Experiment gives Sr3Al2O6 (Pa-3) a band gap of 6.3 eV.
Q: What does DD-RSH-CAM with spin-orbit coupling give for Sr₃Al₂O₆ (strontium aluminum oxide) [R3̄m, rhombohedral]?
A: The computed VBM–CBM gap is 6.89 eV.

As measured, LaVO4 (monoclinic monazite, P21/c) has a band gap of 3.4 eV (powder, 300 K, diffuse reflectance).
Q: What does HSE06+D3 give for tetragonal LaVO₄?
A: The computed VBM–CBM gap is 4.68 eV.

Q: What does r2SCAN meta-GGA give for CuRuO4 [Pnc2] (no spin)?
A: The computed VBM–CBM gap is 0.00 eV.

Task: estimate the HSE06 hybrid DFT result for B9 Mg1 N1 [R3̄m, rhombohedral].
Answer: computed VBM–CBM gap 2.39 eV

Task: estimate the HSE06 hybrid DFT result for Cu4MnSe4 [I-42m].
Answer: computed VBM–CBM gap 0.00 eV

Task: estimate the DD-r2SCANH with spin-orbit coupling result for LiBe₂GaSe₄ (lithium beryllium gallium selenide) [I4̄2m, tetragonal].
Answer: computed VBM–CBM gap 3.82 eV

Q: What does r2SCAN+U give for F6 Mn4 O1 [P4₂/nmc, tetragonal]?
A: The computed VBM–CBM gap is 3.03 eV.

Task: estimate the HSE06+D3 result for KLiTe (potassium lithium telluride) [P4/nmm, tetragonal].
Answer: computed VBM–CBM gap 3.67 eV